Computed values

formula & space group & system & functional & atomic volume [Å³/atom] & experiment \\
\hline
triclinic C$_4$H$_{12}$I$_4$N$_2$ & P$\bar{1}$ & at 4 GPa & r2SCAN+SOC & 12.3 & C4H12I4N2 (P-1) at ambient pressure: volume = 14.74 Å³/atom (295 K, diffraction) \\